Relaxed structures from a DFT study of Rh on Nb's site in Nb2O5 (C2/c)

They can include metastable forms and reference structures, such as a clean host or a free molecule. Learned potentials proposed many of the starting structures, and made any amorphous part.

A periodic cell (Nb19O50Rh, charge +4, net moment 4 μB), relaxed in DD-RSH-CAM with forces of up to 0.18 eV/Å left:
70
Lattice="6.3972 -7.3394 0.0298 -7.8231 -2.4465 5.3619 -4.9713 -7.3394 -5.4214" pbc="T T T"
Nb -0.941 -13.384 -4.081
Nb -3.488 -10.863 -4.045
O -5.348 -6.819 -3.868
Rh -3.673 -5.952 -3.521
O -1.68 -10.098 -3.389
O -1.738 -14.966 -3.324
O 2.001 -11.818 -2.868
O -4.185 -9.456 -2.834
O -0.838 -7.582 -2.689
O -0.742 -12.455 -2.593
O -7.139 -10.043 -2.612
O -3.225 -11.822 -2.084
O 3.175 -9.51 -1.998
O -3.326 -6.921 -1.95
Nb -4.123 -13.245 -1.372
Nb -7.878 -8.58 -1.427
Nb -1.371 -6.085 -1.387
Nb 2.206 -6.127 -1.389
O 0.388 -5.492 -1.366
O -5.982 -12.931 -1.303
Nb -1.366 -10.944 -1.337
O 0.433 -10.359 -1.276
Nb -4.306 -8.626 -1.261
O -6.078 -7.986 -1.314
Nb 2.233 -10.799 -0.953
O -2.569 -14.407 -0.696
O -8.84 -11.923 -0.715
O -2.441 -9.473 -0.705
O 3.97 -7.033 -0.67
O -2.447 -4.553 -0.657
O -4.928 -10.15 -0.163
O -4.898 -5.195 -0.173
O -4.924 -15.59 -0.106
O 1.502 -7.552 -0.08
O 1.53 -2.493 -0.059
O -7.798 -14.493 0.056
O -1.525 -12.016 0.06
O -8.074 -9.596 0.057
O -1.467 -7.106 0.074
O -1.446 -2.219 0.102
O -10.828 -9.366 0.191
O -4.005 -12.683 0.626
O -3.951 -7.726 0.627
O 2.455 -5.147 0.705
O -3.952 -2.73 0.701
Nb -8.338 -11.132 1.294
O -0.35 -9.217 1.321
Nb -2.125 -8.575 1.288
O -6.749 -6.798 1.281
Nb -8.541 -6.195 1.292
Nb -4.936 -6.202 1.289
O -6.652 -11.731 1.416
Nb -4.813 -11.06 1.381
O -0.269 -4.29 1.399
Nb -2.051 -3.748 1.367
Nb 1.355 -8.425 1.455
O -3.17 -10.146 1.97
O -3.13 -5.22 2.002
O -9.657 -7.628 2.078
O -5.677 -4.67 2.414
O -5.648 -9.563 2.52
O 0.729 -7.043 2.623
O -8.587 -5.158 2.71
O -2.182 -7.605 2.766
O -4.651 -7.027 3.335
O -4.664 -2.148 3.269
Nb -5.63 -3.712 3.849
O -1.045 -10.432 3.941
Nb -2.824 -11.005 4.035
Nb -2.838 -6.139 4.011

A periodic cell (Nb19O50Rh, charge +3, net moment 1 μB), relaxed in DD-RSH-CAM with forces of up to 0.19 eV/Å left:
70
Lattice="6.3972 -7.3394 0.0298 -7.8231 -2.4465 5.3619 -4.9713 -7.3394 -5.4214" pbc="T T T"
Nb -0.897 -13.401 -4.098
Nb -3.562 -10.928 -4.046
O -5.269 -6.797 -3.929
Rh -3.473 -6.052 -3.819
O -1.75 -14.973 -3.371
O -1.703 -10.092 -3.386
O 2.172 -11.965 -2.758
O -4.189 -9.47 -2.829
O -0.724 -12.478 -2.614
O -7.178 -10.028 -2.631
O -0.852 -7.57 -2.602
O -3.233 -11.856 -2.114
O -3.253 -6.967 -2.084
O 3.177 -9.454 -2.037
Nb -4.166 -13.311 -1.444
O -6.008 -12.873 -1.359
Nb -1.392 -10.931 -1.377
Nb -7.915 -8.562 -1.424
Nb 2.243 -6.109 -1.386
Nb -1.296 -6.025 -1.358
Nb 2.184 -10.979 -1.277
O 0.382 -10.352 -1.309
O -6.113 -7.962 -1.33
O 0.438 -5.423 -1.324
Nb -4.413 -8.772 -1.19
O -2.58 -14.39 -0.689
O -8.835 -11.91 -0.708
O -2.456 -9.474 -0.709
O 3.973 -7.008 -0.69
O -2.422 -4.567 -0.707
O -5.005 -10.207 -0.195
O -4.905 -5.175 -0.16
O 1.496 -7.57 -0.114
O 1.489 -2.597 -0.09
O -5.045 -14.997 0.041
O -7.807 -14.456 0.035
O -1.522 -12.017 0.029
O -8.026 -9.547 0.08
O -1.453 -7.074 0.068
O -1.451 -2.173 0.073
O -4.004 -12.631 0.645
O -10.395 -10.037 0.63
O -3.966 -7.704 0.568
O -3.936 -2.764 0.632
O 2.472 -5.168 0.713
Nb -8.461 -11.076 1.32
O -0.349 -9.2 1.308
Nb -2.128 -8.567 1.271
Nb 1.433 -8.566 1.337
O -6.737 -6.765 1.286
Nb -8.514 -6.151 1.265
Nb -4.931 -6.163 1.306
O -0.346 -4.252 1.346
Nb -2.175 -3.686 1.318
O -6.713 -11.667 1.41
Nb -4.87 -11.131 1.44
O -3.19 -10.118 1.94
O -9.538 -7.663 1.988
O -3.156 -5.209 1.977
O -5.651 -9.518 2.51
O -5.656 -4.657 2.491
O 0.748 -7.082 2.602
O -2.191 -7.586 2.736
O -8.569 -5.128 2.712
O -4.636 -7.015 3.324
O -4.685 -2.129 3.328
Nb -5.655 -3.684 3.943
Nb -2.819 -10.985 4.002
O -1.042 -10.352 4.028
Nb -2.849 -6.094 4.006

A periodic cell (Nb19O50Rh, charge +1, net moment 3 μB), relaxed in DD-RSH-CAM with forces of up to 0.13 eV/Å left:
70
Lattice="6.3972 -7.3394 0.0298 -7.8231 -2.4465 5.3619 -4.9713 -7.3394 -5.4214" pbc="T T T"
Nb -0.653 -13.515 -4.064
Nb -3.513 -11.029 -4.089
O -5.344 -6.757 -3.986
Rh -3.514 -6.061 -3.809
O -1.724 -10.093 -3.404
O -1.736 -15.014 -3.345
O 2.155 -11.95 -2.765
O -4.218 -9.505 -2.833
O -0.778 -12.447 -2.621
O -7.176 -10.055 -2.621
O -0.76 -7.596 -2.621
O -3.268 -11.866 -2.095
O 3.187 -9.46 -2
O -3.276 -6.977 -2.047
Nb -4.173 -13.329 -1.396
Nb -1.388 -10.967 -1.401
Nb -7.866 -8.557 -1.423
Nb -4.237 -8.55 -1.362
Nb -1.412 -6.081 -1.39
O 0.372 -5.48 -1.359
O -6.017 -12.885 -1.34
Nb 2.19 -10.959 -1.293
O 0.378 -10.343 -1.313
O -6.079 -7.991 -1.327
Nb 2.183 -6.085 -1.324
O -2.542 -14.388 -0.686
O -8.84 -11.917 -0.724
O -2.452 -9.466 -0.725
O -2.429 -4.565 -0.691
O 3.964 -7.013 -0.647
O -4.918 -10.073 -0.134
O 1.487 -7.578 -0.081
O -4.912 -5.16 -0.136
O 1.483 -2.611 -0.09
O -1.511 -11.999 0.043
O -5.023 -15.021 0.054
O -7.848 -14.446 0.053
O -8.019 -9.556 0.07
O -1.476 -7.095 0.062
O -1.457 -2.188 0.096
O -3.98 -12.605 0.637
O -10.439 -10.046 0.649
O -3.949 -7.676 0.639
O 2.42 -5.174 0.661
O -3.943 -2.765 0.652
Nb -8.46 -11.081 1.307
O -0.347 -9.184 1.333
Nb -2.141 -8.588 1.298
O -6.757 -6.761 1.282
Nb -4.942 -6.167 1.312
Nb -8.546 -6.148 1.275
O -0.347 -4.284 1.337
Nb -2.156 -3.706 1.322
O -6.709 -11.672 1.36
Nb -4.891 -11.026 1.352
Nb 1.457 -8.57 1.377
O -3.153 -10.118 1.978
O -9.557 -7.668 1.988
O -3.151 -5.218 1.994
O -5.664 -4.653 2.506
O -5.623 -9.54 2.579
O 0.751 -7.094 2.638
O -8.578 -5.144 2.728
O -2.184 -7.592 2.761
O -4.657 -7.016 3.346
O -4.689 -2.143 3.352
Nb -2.863 -10.984 4.028
O -1.069 -10.376 3.997
Nb -2.87 -6.105 4.014
Nb -5.679 -3.677 3.96

A periodic cell (Nb19O50Rh, net moment 2 μB), relaxed in DD-RSH-CAM with forces of up to 0.15 eV/Å left:
70
Lattice="6.3972 -7.3394 0.0298 -7.8231 -2.4465 5.3619 -4.9713 -7.3394 -5.4214" pbc="T T T"
Nb -0.63 -13.527 -4.067
Nb -3.512 -11.037 -4.096
O -5.325 -6.793 -4.033
Rh -3.461 -6.116 -3.846
O -1.734 -15.007 -3.381
O -1.749 -10.109 -3.392
O 2.178 -11.999 -2.779
O -4.228 -9.531 -2.818
O -0.76 -12.465 -2.616
O -7.162 -10.038 -2.64
O -0.768 -7.59 -2.596
O -3.261 -11.88 -2.079
O -3.25 -6.998 -2.055
O 3.155 -9.469 -2.018
Nb -4.175 -13.335 -1.383
Nb -1.396 -10.969 -1.416
Nb -4.243 -8.553 -1.36
Nb -7.843 -8.541 -1.426
O -6.05 -7.938 -1.375
Nb -1.412 -6.085 -1.371
O -6.014 -12.884 -1.33
Nb 2.183 -10.987 -1.317
O 0.38 -10.363 -1.339
Nb 2.181 -6.083 -1.307
O 0.372 -5.477 -1.344
O -2.538 -14.377 -0.674
O -8.829 -11.923 -0.726
O -2.44 -9.464 -0.722
O 3.96 -7.016 -0.65
O -2.44 -4.567 -0.699
O -4.924 -10.048 -0.127
O 1.476 -7.581 -0.081
O -4.92 -5.139 -0.113
O 1.454 -2.7 -0.129
O -4.968 -15.059 0.026
O -1.514 -11.991 0.04
O -7.865 -9.511 0.045
O -7.845 -14.45 0.058
O -1.481 -7.085 0.077
O -1.476 -2.195 0.069
O -4.001 -12.6 0.647
O -10.33 -10.15 0.614
O -3.953 -2.764 0.645
O -3.958 -7.651 0.66
O 2.427 -5.195 0.669
O -6.777 -11.603 1.295
Nb -8.633 -10.994 1.274
Nb -5 -11.04 1.342
O -0.356 -9.175 1.338
Nb -2.17 -8.598 1.316
O -6.76 -6.725 1.303
Nb -8.561 -6.139 1.27
O -0.361 -4.294 1.344
Nb -2.153 -3.701 1.316
Nb 1.45 -8.579 1.379
Nb -4.95 -6.127 1.355
O -3.161 -10.108 1.992
O -9.524 -7.683 1.975
O -3.14 -5.214 2.002
O -5.629 -9.539 2.593
O 0.753 -7.091 2.643
O -5.617 -4.639 2.598
O -8.596 -5.14 2.731
O -2.184 -7.594 2.772
O -4.649 -7.019 3.361
O -4.669 -2.114 3.355
Nb -2.874 -10.981 4
O -1.08 -10.366 4.016
Nb -2.869 -6.095 4.027
Nb -5.68 -3.61 4.057

A periodic cell (Nb19O50Rh, charge -1, net moment 1 μB), relaxed in DD-RSH-CAM with forces of up to 0.25 eV/Å left:
70
Lattice="6.3972 -7.3394 0.0298 -7.8231 -2.4465 5.3619 -4.9713 -7.3394 -5.4214" pbc="T T T"
Nb -0.616 -13.537 -4.084
Nb -3.522 -11.052 -4.071
O -5.329 -6.769 -4.061
Rh -3.442 -6.096 -3.838
O -1.729 -15.023 -3.388
O -1.755 -10.111 -3.395
O 2.195 -11.967 -2.788
O -4.231 -9.537 -2.809
O -0.754 -12.475 -2.617
O -7.156 -10.043 -2.643
O -0.773 -7.586 -2.607
O -3.257 -11.908 -2.038
O 3.152 -9.452 -2.012
O -3.241 -7.008 -2.006
Nb -1.437 -11.012 -1.419
O 0.355 -10.373 -1.357
Nb -7.833 -8.535 -1.424
Nb -4.233 -8.548 -1.355
O -6.042 -7.926 -1.381
Nb -1.444 -6.088 -1.373
Nb -4.218 -13.422 -1.341
O -6.026 -12.877 -1.333
Nb 2.151 -10.977 -1.329
Nb 2.16 -6.08 -1.304
O 0.361 -5.485 -1.35
O -2.489 -14.377 -0.679
O -8.823 -11.932 -0.737
O -2.442 -9.467 -0.71
O 3.957 -7.012 -0.65
O -2.439 -4.569 -0.696
O -4.938 -15.015 -0.138
O -4.929 -10.029 -0.111
O 1.478 -7.591 -0.092
O -4.925 -5.136 -0.114
O 1.452 -2.702 -0.103
O -7.839 -9.52 0.038
O -7.867 -14.439 0.063
O -1.49 -11.989 0.063
O -1.472 -7.083 0.084
O -1.48 -2.192 0.075
O -10.29 -10.163 0.574
O -3.97 -12.56 0.664
O -3.956 -7.643 0.671
O 2.403 -5.2 0.665
O -3.955 -2.767 0.651
O -6.771 -11.613 1.288
Nb -8.644 -10.996 1.268
Nb -5.003 -11.042 1.344
O -0.35 -9.176 1.347
Nb -2.164 -8.603 1.314
O -6.757 -6.725 1.316
Nb -8.569 -6.139 1.284
O -0.371 -4.298 1.345
Nb -2.163 -3.699 1.312
Nb 1.463 -8.574 1.382
Nb -4.955 -6.119 1.359
O -3.152 -10.1 2.005
O -9.51 -7.657 1.973
O -3.142 -5.216 2.001
O -5.633 -9.536 2.595
O 0.768 -7.079 2.612
O -5.612 -4.642 2.612
O -8.588 -5.136 2.749
O -2.184 -7.59 2.768
O -4.665 -2.12 3.349
O -4.655 -7.022 3.364
Nb -2.883 -10.984 4.002
O -1.086 -10.373 4.017
Nb -2.881 -6.101 4.023
Nb -5.687 -3.599 4.075

A periodic cell (Nb19O50Rh, charge -2), relaxed in DD-RSH-CAM with forces of up to 0.18 eV/Å left:
70
Lattice="6.3972 -7.3394 0.0298 -7.8231 -2.4465 5.3619 -4.9713 -7.3394 -5.4214" pbc="T T T"
Nb -0.604 -13.534 -4.099
O -5.317 -6.762 -4.081
Nb -3.525 -11.091 -4.031
Rh -3.432 -6.094 -3.84
O -1.708 -15.031 -3.398
O -1.746 -10.103 -3.4
O 2.188 -11.957 -2.785
O -4.233 -9.536 -2.804
O -7.143 -10.047 -2.651
O -0.734 -12.491 -2.628
O -0.773 -7.581 -2.608
O -3.22 -11.899 -2.052
O 3.149 -9.444 -2.013
O -3.242 -7.004 -2.006
O -6.078 -12.787 -1.399
Nb -1.517 -11.066 -1.431
O 0.329 -10.4 -1.381
Nb -7.832 -8.526 -1.417
Nb -4.228 -8.548 -1.352
O -6.03 -7.93 -1.38
Nb -1.457 -6.082 -1.378
O 0.357 -5.489 -1.351
Nb 2.108 -10.968 -1.331
Nb 2.157 -6.076 -1.306
Nb -4.339 -13.605 -1.221
O -2.386 -14.348 -0.684
O -8.829 -11.92 -0.73
O -2.452 -9.459 -0.696
O 3.96 -7.012 -0.663
O -2.442 -4.57 -0.704
O -4.904 -14.912 -0.159
O -4.93 -10.022 -0.102
O 1.481 -7.602 -0.102
O -4.932 -5.135 -0.111
O 1.468 -2.703 -0.059
O -7.863 -14.43 0.044
O -7.831 -9.521 0.041
O -1.474 -11.971 0.096
O -1.468 -7.074 0.082
O -1.48 -2.187 0.075
O -10.284 -10.154 0.575
O -3.962 -12.548 0.67
O -3.954 -7.64 0.675
O 2.41 -5.216 0.658
O -3.954 -2.768 0.651
O -6.77 -11.616 1.289
Nb -8.645 -10.998 1.269
Nb -5.003 -11.045 1.349
O -0.356 -9.18 1.342
Nb -2.162 -8.607 1.305
O -6.746 -6.733 1.331
Nb -8.554 -6.138 1.28
O -0.378 -4.299 1.322
Nb -2.177 -3.692 1.305
Nb 1.453 -8.547 1.401
Nb -4.955 -6.119 1.365
O -3.151 -10.1 2.005
O -9.489 -7.647 1.961
O -3.157 -5.213 1.997
O -5.634 -9.534 2.591
O 0.78 -7.105 2.593
O -5.617 -4.651 2.627
O -2.182 -7.587 2.759
O -8.584 -5.137 2.754
O -4.669 -7.026 3.352
O -4.657 -2.133 3.359
Nb -2.885 -10.99 3.995
O -1.085 -10.378 4.022
Nb -2.871 -6.077 4.01
Nb -5.686 -3.611 4.102

A periodic cell (Nb19O50Rh, charge +4), relaxed in DD-RSH-CAM with forces of up to 0.13 eV/Å left:
70
Lattice="6.3972 -7.3394 0.0298 -7.8231 -2.4465 5.3619 -4.9713 -7.3394 -5.4214" pbc="T T T"
O 1.349 -13.907 -4.164
Nb -0.865 -13.397 -4.075
Nb -3.497 -10.913 -4.028
Rh -3.335 -6.087 -3.844
O -1.721 -10.104 -3.378
O -1.706 -14.975 -3.291
O 2.316 -12.027 -2.929
O -4.234 -9.512 -2.841
O -0.686 -12.474 -2.608
O -7.106 -10.165 -2.634
O -0.706 -7.604 -2.571
O -3.22 -11.86 -2.055
O -3.239 -6.982 -2.087
O 3.148 -9.489 -2.021
Nb -7.748 -8.826 -1.597
Nb -4.344 -13.22 -1.385
O -6.11 -12.778 -1.387
Nb -1.44 -10.937 -1.379
O 0.389 -10.374 -1.376
O -6.046 -7.934 -1.43
Nb -1.354 -6.136 -1.37
Nb -4.284 -8.537 -1.336
Nb 2.176 -6.123 -1.334
O 0.389 -5.47 -1.299
Nb 2.167 -10.818 -1.093
O -8.897 -11.908 -0.708
O -2.433 -9.477 -0.71
O -2.426 -4.565 -0.659
O 3.978 -7.02 -0.648
O -2.952 -14.594 -0.459
O -4.304 -15.007 -0.266
O -4.93 -10.046 -0.166
O -4.929 -5.206 -0.228
O 1.507 -7.566 -0.061
O 1.473 -2.658 -0.101
O -1.53 -12.077 0.011
O -7.914 -9.577 0.03
O -7.817 -14.429 0.067
O -1.491 -7.103 0.099
O -1.479 -2.215 0.112
O -4.014 -12.559 0.62
O -3.97 -7.68 0.621
O -3.992 -2.783 0.591
O -10.342 -9.982 0.769
O 2.504 -5.197 0.753
Nb -2.056 -3.865 1.192
O -6.725 -11.65 1.333
Nb -8.467 -11.028 1.299
Nb -4.919 -11.007 1.339
O -0.374 -9.194 1.345
Nb -2.186 -8.582 1.336
O -6.777 -6.744 1.277
Nb -8.535 -6.088 1.302
Nb -4.961 -6.15 1.267
O -0.309 -4.377 1.369
Nb 1.33 -8.444 1.474
O -3.176 -5.226 1.939
O -3.178 -10.119 2.008
O -9.508 -7.698 2.052
O -5.669 -4.644 2.519
O -5.653 -9.529 2.56
O 0.721 -6.999 2.588
O -2.199 -7.583 2.783
O -8.58 -5.133 2.764
O -4.664 -2.142 3.273
O -4.668 -7.013 3.367
Nb -2.854 -10.974 4.049
Nb -2.971 -6.118 4.017
Nb -5.67 -3.669 3.965
O -7.461 -3.042 4.045

A periodic cell (Nb19O50Rh, charge +4, net moment 2 μB), relaxed in DD-RSH-CAM with forces of up to 0.18 eV/Å left:
70
Lattice="6.3972 -7.3394 0.0298 -7.8231 -2.4465 5.3619 -4.9713 -7.3394 -5.4214" pbc="T T T"
O -5.064 -6.645 -4.228
Nb -0.879 -13.396 -4.074
Nb -3.496 -10.906 -4.02
Rh -3.341 -6.027 -3.826
O -1.708 -10.11 -3.389
O -1.706 -14.984 -3.274
O 2.217 -11.938 -2.911
O -4.211 -9.482 -2.853
O -0.69 -12.473 -2.608
O -7.101 -10.171 -2.615
O -0.73 -7.617 -2.587
O -3.219 -11.846 -2.056
O 3.149 -9.487 -2.006
O -3.286 -6.939 -2.049
Nb -7.751 -8.833 -1.595
Nb -4.342 -13.22 -1.386
O -6.113 -12.787 -1.383
Nb -1.439 -10.941 -1.374
O -6.055 -7.942 -1.42
Nb -1.366 -6.141 -1.373
O 0.382 -10.347 -1.343
Nb -4.274 -8.51 -1.34
Nb 2.172 -6.129 -1.342
O 0.383 -5.484 -1.305
Nb 2.161 -10.781 -1.059
O -8.889 -11.93 -0.724
O -2.435 -9.477 -0.711
O 3.97 -7.028 -0.65
O -2.419 -4.559 -0.646
O -2.947 -14.571 -0.461
O -4.31 -14.968 -0.264
O -4.931 -10.041 -0.167
O -4.921 -5.194 -0.227
O 1.506 -7.569 -0.06
O 1.482 -2.642 -0.095
O -1.526 -12.077 0.011
O -7.98 -9.587 0.043
O -7.806 -14.461 0.062
O -1.486 -7.108 0.101
O -1.468 -2.216 0.124
O -4.005 -12.552 0.629
O -3.962 -7.685 0.619
O -3.981 -2.766 0.63
O -10.334 -10.017 0.666
O 2.498 -5.194 0.747
Nb -2.054 -3.868 1.197
O -6.694 -11.684 1.342
Nb -8.416 -11.069 1.305
Nb -4.889 -10.995 1.334
O -0.367 -9.2 1.348
Nb -2.172 -8.587 1.33
O -6.772 -6.756 1.27
Nb -4.955 -6.153 1.258
Nb -8.526 -6.095 1.307
O -0.301 -4.373 1.376
Nb 1.335 -8.441 1.479
O -3.168 -5.233 1.942
O -3.171 -10.12 2.009
O -9.51 -7.681 2.071
O -5.68 -4.657 2.48
O -5.663 -9.534 2.552
O 0.726 -6.989 2.582
O -2.191 -7.592 2.782
O -8.583 -5.135 2.766
O -4.668 -2.152 3.276
O -4.67 -7.021 3.354
Nb -5.668 -3.692 3.933
Nb -2.964 -6.14 4.013
O -7.454 -3.053 4.012
Nb -2.846 -10.979 4.058

A periodic cell (Nb19O50Rh, charge +3, net moment 3 μB), relaxed in HSE06 with forces of up to 0.18 eV/Å left:
70
Lattice="6.3972 -7.3394 0.0298 -7.8231 -2.4465 5.3619 -4.9713 -7.3394 -5.4214" pbc="T T T"
Nb -0.872 -13.412 -4.1
Nb -3.571 -10.945 -4.051
O -5.238 -6.792 -3.922
Rh -3.479 -6.066 -3.851
O -1.739 -14.993 -3.383
O -1.706 -10.107 -3.392
O -4.201 -9.47 -2.853
O 2.168 -11.958 -2.79
O -0.705 -12.487 -2.603
O -7.155 -10.04 -2.608
O -0.849 -7.582 -2.578
O -3.232 -11.868 -2.095
O -3.235 -6.963 -2.106
O 3.172 -9.442 -2.028
Nb -4.18 -13.336 -1.423
O -6.015 -12.834 -1.359
Nb -1.397 -10.932 -1.375
Nb -7.897 -8.549 -1.421
Nb 2.227 -6.102 -1.393
Nb 2.177 -10.976 -1.285
O 0.379 -10.321 -1.315
O -6.099 -7.918 -1.332
Nb -1.309 -6.022 -1.35
O 0.427 -5.386 -1.326
Nb -4.406 -8.756 -1.201
O -2.55 -14.376 -0.695
O -8.845 -11.898 -0.709
O -2.454 -9.459 -0.716
O 3.964 -6.998 -0.698
O -2.429 -4.556 -0.712
O -5.013 -10.2 -0.207
O -4.925 -5.182 -0.18
O 1.472 -7.579 -0.134
O 1.474 -2.614 -0.111
O -5.043 -15.018 0.01
O -7.792 -14.45 0.06
O -1.504 -12.001 0.059
O -8.016 -9.535 0.098
O -1.445 -7.065 0.096
O -1.434 -2.16 0.101
O -10.401 -10.034 0.631
O -3.964 -7.707 0.574
O -3.934 -2.775 0.631
O -3.998 -12.632 0.653
O 2.475 -5.186 0.718
Nb -8.47 -11.083 1.32
O -0.35 -9.241 1.314
Nb -2.122 -8.574 1.286
Nb 1.429 -8.573 1.334
O -6.737 -6.803 1.291
Nb -8.508 -6.152 1.27
Nb -4.936 -6.167 1.304
O -0.349 -4.305 1.342
Nb -2.167 -3.693 1.325
O -6.721 -11.697 1.401
Nb -4.879 -11.132 1.433
O -3.19 -10.125 1.944
O -9.553 -7.671 1.975
O -3.16 -5.216 1.976
O -5.677 -9.506 2.489
O -5.678 -4.641 2.47
O 0.736 -7.087 2.59
O -8.558 -5.139 2.737
O -2.179 -7.591 2.763
O -4.639 -7.001 3.33
O -4.675 -2.12 3.326
Nb -5.659 -3.668 3.938
Nb -2.814 -10.974 4.012
O -1.045 -10.312 4.031
Nb -2.847 -6.085 4.018

A periodic cell (Nb19O50Rh, charge +2, net moment 4 μB), relaxed in HSE06 with forces of up to 0.19 eV/Å left:
70
Lattice="6.3972 -7.3394 0.0298 -7.8231 -2.4465 5.3619 -4.9713 -7.3394 -5.4214" pbc="T T T"
Nb -0.864 -13.434 -4.101
Nb -3.567 -10.978 -4.047
O -5.25 -6.802 -3.913
Rh -3.485 -6.079 -3.833
O -1.735 -15.003 -3.374
O -1.721 -10.118 -3.384
O -4.23 -9.496 -2.85
O 2.171 -11.959 -2.792
O -0.716 -12.495 -2.608
O -7.164 -10.047 -2.608
O -0.732 -7.608 -2.581
O -3.236 -11.88 -2.086
O 3.179 -9.452 -2.005
O -3.248 -6.978 -2.046
Nb -4.185 -13.345 -1.399
O -6.02 -12.84 -1.352
Nb -1.4 -10.929 -1.372
Nb -7.866 -8.556 -1.412
Nb -1.398 -6.075 -1.364
Nb 2.171 -6.099 -1.379
O 0.377 -5.433 -1.351
Nb 2.193 -10.954 -1.304
O 0.377 -10.325 -1.328
Nb -4.264 -8.525 -1.344
O -6.073 -7.935 -1.337
O -2.534 -14.386 -0.698
O -8.853 -11.907 -0.717
O -2.448 -9.449 -0.724
O 3.963 -7.007 -0.679
O -2.431 -4.553 -0.693
O -4.931 -10.085 -0.179
O -4.93 -5.169 -0.157
O 1.472 -7.583 -0.112
O 1.468 -2.629 -0.094
O -5.033 -15.031 0.02
O -7.81 -14.449 0.074
O -1.493 -11.996 0.062
O -8.001 -9.544 0.096
O -1.456 -7.079 0.104
O -1.441 -2.169 0.12
O -3.978 -12.623 0.634
O -3.949 -7.69 0.631
O -3.944 -2.779 0.648
O -10.397 -10.049 0.661
O 2.459 -5.207 0.713
O -6.707 -11.71 1.346
Nb -8.455 -11.091 1.333
Nb -4.891 -11.045 1.321
O -0.357 -9.243 1.322
Nb -2.146 -8.586 1.316
O -6.755 -6.803 1.285
Nb -4.95 -6.165 1.307
Nb -8.53 -6.15 1.273
O -0.352 -4.324 1.349
Nb -2.17 -3.708 1.327
Nb 1.421 -8.585 1.354
O -3.165 -10.128 1.967
O -9.561 -7.688 1.975
O -3.163 -5.223 1.994
O -5.662 -9.529 2.513
O -5.687 -4.646 2.495
O 0.737 -7.099 2.608
O -8.561 -5.151 2.743
O -2.175 -7.599 2.79
O -4.681 -2.126 3.34
O -4.658 -7.013 3.357
Nb -2.854 -10.986 4.022
O -1.062 -10.333 4.042
Nb -2.862 -6.088 4.026
Nb -5.674 -3.662 3.954

A periodic cell (Nb19O50Rh, charge +2, net moment 2 μB), relaxed in DD-RSH-CAM with forces of up to 0.12 eV/Å left:
70
Lattice="6.3972 -7.3394 0.0298 -7.8231 -2.4465 5.3619 -4.9713 -7.3394 -5.4214" pbc="T T T"
Nb -0.897 -13.419 -4.104
Nb -3.563 -10.961 -4.045
O -5.285 -6.805 -3.904
Rh -3.477 -6.068 -3.795
O -1.743 -14.985 -3.362
O -1.715 -10.106 -3.383
O 2.176 -11.965 -2.76
O -4.215 -9.496 -2.832
O -0.74 -12.487 -2.625
O -7.185 -10.036 -2.629
O -0.741 -7.606 -2.604
O -3.239 -11.872 -2.105
O 3.183 -9.462 -2.011
O -3.252 -6.985 -2.036
Nb -4.174 -13.325 -1.411
O -6.015 -12.882 -1.353
Nb -1.398 -10.928 -1.381
Nb -7.873 -8.563 -1.415
Nb -1.401 -6.081 -1.376
Nb 2.174 -6.109 -1.377
O 0.38 -5.475 -1.353
Nb 2.199 -10.959 -1.295
O 0.375 -10.356 -1.323
Nb -4.258 -8.53 -1.339
O -6.077 -7.977 -1.334
O -2.556 -14.401 -0.691
O -8.845 -11.924 -0.719
O -2.446 -9.457 -0.722
O 3.968 -7.017 -0.668
O -2.43 -4.562 -0.686
O -4.909 -10.082 -0.159
O 1.492 -7.573 -0.088
O -4.914 -5.161 -0.135
O 1.485 -2.613 -0.078
O -1.513 -12.005 0.033
O -5.022 -15.012 0.065
O -7.826 -14.464 0.051
O -8.01 -9.557 0.075
O -1.471 -7.088 0.079
O -1.459 -2.181 0.096
O -3.984 -12.624 0.619
O -3.95 -7.682 0.629
O -10.388 -10.05 0.661
O 2.446 -5.19 0.701
O -3.947 -2.766 0.651
O -6.697 -11.68 1.346
Nb -8.442 -11.087 1.323
Nb -4.876 -11.041 1.326
O -0.356 -9.202 1.319
Nb -2.151 -8.577 1.303
O -6.752 -6.765 1.282
Nb -4.943 -6.16 1.312
Nb -8.534 -6.147 1.266
O -0.351 -4.275 1.348
Nb -2.176 -3.7 1.32
Nb 1.423 -8.578 1.364
O -3.161 -10.118 1.967
O -9.537 -7.677 1.991
O -3.158 -5.215 2
O -5.641 -9.543 2.531
O -5.671 -4.656 2.511
O 0.752 -7.097 2.625
O -8.574 -5.14 2.718
O -2.187 -7.594 2.768
O -4.689 -2.135 3.34
O -4.657 -7.026 3.353
Nb -2.861 -10.996 4.014
O -1.062 -10.376 4.037
Nb -2.864 -6.101 4.016
Nb -5.669 -3.673 3.955
